a (10-11)-oriented Nb2Mn3Ir surface (P6_3/mmc, hexagonal) was studied in DFT-r2SCAN, where its surface energy equals 2.50 J/m². Sb2AsSe2 (C2/m, monoclinic) was studied in r2SCAN+rVV10, where its volume equals 26.6 Å³ per atom. Within the study of a defect (r2SCAN, against HSE06's band edges), Zn in an interstitial position in Ba6Ge2O (P2_1/c, monoclinic) is found to have a defect's formation energy in mid-gap, under the growth that favours it of 0.77 eV and an interstitial's formation energy in mid-gap, from its element of 0.32 eV. Li in an interstitial position in pyrochlore-type Sc2Si2O7 was studied in the study of a defect (r2SCAN, against HSE06's band edges), where its defect's formation energy in mid-gap, under the growth that favours it equals 1.57 eV and its interstitial's formation energy in mid-gap, from its element equals -0.06 eV. BaSm2Mo4O16 (C2/c, monoclinic) was studied in DFT-HSE06, where its volume equals 14.6 Å³ per atom. Within RPA, on RPBE's structures, a (021)-oriented Hf6N5 surface (C2/m, monoclinic) (sites: 1) is found to have an adsorption energy of H in the RPA of -1.21 eV. Within DFT-HSE06, CaZn15V16O48 (P1, triclinic) (remark: the magnetic order is undecided) is found to have a largest atomic moment of 1.48 μB, a magnetisation of 0.21 T and a lead of parallel spins over the best other order of 0.0 meV per magnetic atom. Within RPBE, a (021)-oriented CaHf3N4 surface (Cmmm, orthorhombic) (remark: on (021), O next to Hf, H to N) is found to have an energy of H2O's fragments side by side in RPBE of -1.12 eV. Ge3AsTe6 (P2_1/m, monoclinic) was studied in r2SCAN+D4, where its volume equals 29.2 Å³ per atom. Within DFT-r2SCAN, a (103)-oriented SmNi2P2 surface (I4/mmm, tetragonal) (treated as non-magnetic) is found to have a surface energy of 1.05 J/m². Within DFT-HSE06, Sr7CaTi12O32 (Cm, monoclinic) is found to have a net moment of 0.00 μB per atom. Within r2SCAN+rVV10, SrPdIn (Pnma, orthorhombic) is found to have a density of 6.99 g/cm³, an energy above competing phases of -16 meV/atom, a cohesive energy of 3.73 eV/atom and a states at Fermi level of 0.48 per eV per atom. rock-salt ThN (Fm-3m) was studied in DFT-PBEsol, where its density equals 12.15 g/cm³, its energy above competing phases equals -124 meV/atom and its states at Fermi level equals 0.51 per eV per atom. In the lab, it shows a density of 11.909 g/cm³ (NaCl-type, 298 K, X-ray density). The (01-15) surface of eta-Hf3N2 (R-3m) was studied in r2SCAN+rVV10, where its work function equals 3.36 eV. RaBa5Ta36O96 (C2) was studied in DFT-r2SCAN, where its density equals 8.20 g/cm³, its energy above competing phases equals 8 meV/atom and its cohesive energy equals 7.29 eV/atom. Mg2HgTe3 (Cc, monoclinic) was studied in DFT-HSE06, where its calculated least direct gap equals 2.01 eV. Within RPBE, a (041)-oriented SrRhSn4 surface (Cmcm, orthorhombic) is found to have a surface energy of 0.44 J/m². 2H-TaS2 (treated as non-magnetic) was studied in r2SCAN+rVV10, where its volume equals 19.4 Å³ per atom. In experiments on TaS2 (P63/mmc), the volume is 19.18 Å³/atom (diffraction). K2NiF4-type Rb2ZnF4 (I4/mmm) was studied in DFT-HSE06, where its volume equals 17.1 Å³ per atom. NaBS2 (R-3c, rhombohedral) was studied in DFT-r2SCAN, where its density equals 2.00 g/cm³, its energy above competing phases equals 1 meV/atom and its cohesive energy equals 4.19 eV/atom. Within DFT-r2SCAN, a (10-10)-oriented Nb2GaC MAX phase surface is found to have a work function of 4.07 eV. a (001)-oriented Ba3Sn2 surface (P4/mbm, tetragonal) was studied in r2SCAN+rVV10, where its surface energy equals 0.66 J/m². Within DFT-r2SCAN, CuScS2 (P3m1, trigonal) is found to have a density of 3.96 g/cm³, an energy above competing phases of -30 meV/atom and a cohesive energy of 4.94 eV/atom. Within revTPSS, WGe2 (Pnma, orthorhombic) is found to have a net moment of 0.00 μB per atom. Within DFT-PBEsol, LiPt3B (P-62m, hexagonal) is found to have a density of 14.74 g/cm³, an energy above competing phases of -50 meV/atom and a states at Fermi level of 0.34 per eV per atom. Within DFT-PBEsol, Cs3GaO3 (C2/m, monoclinic) is found to have a binding energy of a hydrogen-like donor of 32.0 meV, an orbital radius of a hydrogen-like donor of 14.9 Å and a static permittivity that screens a point charge of 16.1. The (10-11) surface of Ca2Al7 (R-3m) was studied in DFT-r2SCAN, where its surface energy equals 0.91 J/m². Fe3Ni6Ga (P2_1/m, monoclinic) was studied in DFT-r2SCAN, where its volume equals 11.2 Å³ per atom. Within DFT-r2SCAN, CuPtPSe2 (Cmc2_1, orthorhombic) is found to have a volume of 18.5 Å³ per atom. Within DFT-HSE06, ScInTe3 (R3m, rhombohedral) is found to have a calculated band gap of 1.06 eV. Within r2SCAN+rVV10, RaTaSe3 (P6_3/mmc, hexagonal) is found to have a net moment of 0.00 μB per atom. Within an optimally tuned hybrid (PBE-based), NaYMgWO6 (P2_1, monoclinic) is found to have a tuned share of exact exchange at short range of 26.4 % and a spread of the Wannier function that it's tuned on of 1.20 Å².